DFT results

Calculations on MoCo2 [Fd-3m] (+0.75% uniaxial strain along [001]) with LDA (remark: doubtful) yield an energy relative to the unstrained structure of 0.626 meV per atom and a σ_uniaxial (tensile > 0) of 2.432 GPa.
With PBE, we obtain for tantalum(IV) carbide [P3m1] (at 4.5 GPa) a N(E) within ~0.2 eV of E_F of 0.456 states/eV per atom.
With LDA, we obtain for rock-salt niobium(III) nitride (remark: doubtful: it includes the strain energy of another functional's geometry) a ΔE_f of -1.41 eV/atom. In experiments on NbN (phase not stated), the formation enthalpy is -56.2 kcal/mol, or -1.22 eV/atom (298 K).
With PBEsol, we obtain for ordered Mg0.5Zn0.5SiO3 [R3] (-1.2% uniaxial strain along [11-20]) a harmonic mean of the directional hole effective masses of 2.244 m_e, an energy relative to the unstrained structure of 1.420 meV per atom and a σ_uniaxial (tensile > 0) of -4.263 GPa.
Calculations on MoZrK2O6 [P4/mmm] with PBE (remark: without LO-TO splitting) yield a highest optical phonon frequency at Γ of 767 cm-1.
With PBE, we obtain for MnLiAs [P4/nmm] a computed E_g of 0.27 eV.
Calculations on rhombohedral lanthanum gallium oxide [R-3c] (+1.5% uniaxial strain along [0001], other dimensions held) with PBE yield a conduction-band effective mass of 0.46 m_e.
With PBE0, we obtain for tetragonal lead(II) titanate [P4mm] (+2% biaxial strain in the (001) plane) a computed E_g of 3.57 eV.
With r²SCAN, we obtain for cadmium(II) telluride (-1.2% uniaxial strain along [110]) a conduction-band effective mass of 0.09 m_e. In experiments on unstrained CdTe (zincblende, F-43m), the electron mass is 0.11 m_e (300 K).
Calculations on beta-gallium mononitride with GFN1-xTB (tight binding) yield a Hill-averaged shear modulus G_H of 54.43 GPa, a modulus of elasticity (Hill average) of 137.6 GPa, an energy difference ΔE with respect to the wurtzite phase of -10.80 meV per atom, a VRH Poisson's ratio of 0.264, an empirical Vickers hardness estimate of 8.219 GPa and an isotropic aggregate V_P of 5.616 km/s. Measurements on it find a Knoop hardness of 1830 kgf/mm², or 17.95 GPa (zincblende). Measurements on GaN (F-43m) find a Young's modulus of 293 GPa (film, Berkovich nanoindentation). Measurements on GaN (P63mc) find a shear modulus of 123 GPa (isotropic average of measured elastic constants), a Poisson's ratio of 0.18 (single crystal, 298 K) and a longitudinal speed of sound of 7.8 km/s (from the single-crystal elastic constants).
Calculations on matlockite PbFCl with SevenNet-l3i5 (machine-learned potential) yield a Hill-averaged shear modulus G_H of 15.04 GPa, a modulus of elasticity (Hill average) of 40.11 GPa, an elastic stiffness constant C11 of 68.96 GPa, an elastic stiffness constant C12 of 31.10 GPa, an elastic stiffness constant C13 of 31.42 GPa and an elastic stiffness constant C33 of 44.26 GPa.
Calculations on ordered PbGeSe1.5Te1.5 [Cm] (+3% uniaxial strain along [010]) with PET-OMat-S (machine-learned potential) yield an energy relative to the unstrained structure of 1.673 meV per atom and a σ_uniaxial (tensile > 0) of 0.625 GPa.
Calculations on NiPdCoSi6 [Imm2] (+1.6% uniaxial strain along [010], other dimensions held) with SCAN yield a N(E) within ~0.2 eV of E_F of 0.158 states/eV per atom.
With revPBE, we obtain for wolfram a N(E) within ~0.2 eV of E_F of 0.443 states/eV per atom and an average band velocity magnitude at E_F of 8.237 10⁵ m/s.
With LDA, we obtain for trigonal elemental selenium (+2% uniaxial strain along [11-20]) (remark: doubtful) a harmonic mean of the directional hole effective masses of 0.371 m_e. Measurements on unstrained Se (trigonal, P3121) find a hole mass of 1.4 m_e (density-of-states).
Calculations on AlBAs2 [R3m] (-1.5% uniaxial strain along [0001]) with PET-OMAD-S (machine-learned potential) yield a volume of 18.0 Å3/atom.
Calculations on ScInN2 [P3m1] with PET-MAD-S 1.6 (machine-learned potential) yield an elastic stiffness constant C44 of 100.6 GPa, a VRH Poisson's ratio of 0.244, an isotropic aggregate V_P of 7.392 km/s, an aggregate shear-wave velocity V_S of 4.301 km/s and a θ_D^el of 622.4 K.
With r²SCAN, we obtain for VTiHfN3 [P3m1] (at 16 GPa) a N(E) within ~0.2 eV of E_F of 0.455 states/eV per atom.
Calculations on SnMgAs2 [R3m] (-0.75% uniaxial strain along [11-20]) with PBE yield a volume of 29.2 Å3/atom.
With SCAN, we obtain for ordered Sn2.5Ge0.5C2 [R3m] a N(E) within ~0.2 eV of E_F of 0.296 states/eV per atom.
Calculations on ordered Cd0.5Zn0.5Se0.5Te0.5 [P3m1] (+1.6% uniaxial strain along [11-20], other dimensions held) with PBEsol yield an average nearest-neighbor distance of 2.550 Å, a shortest Cd–X distance (X in the first shell) of 2.651 Å and a distance from cadmium to the furthest atom in its first coordination sphere of 2.817 Å.
Calculations on ordered W0.5Mo0.5N [P3m1] (at 2 GPa) with r²SCAN yield a N(E) within ~0.2 eV of E_F of 0.308 states/eV per atom.
With PBEsol, we obtain for CoPtFe2 [Pmmm] a N(E) within ~0.2 eV of E_F of 1.067 states/eV per atom, an average band velocity magnitude at E_F of 2.990 10⁵ m/s, a spin polarization near E_F of -51.17 % and a largest local magnetic moment (spin contribution) of 2.641 Bohr magnetons.
With PET-OMAD-S+D3(BJ) (machine-learned potential), we obtain for Y2Sc2AlInN6 [P2/m] a volume of 11.8 Å3/atom.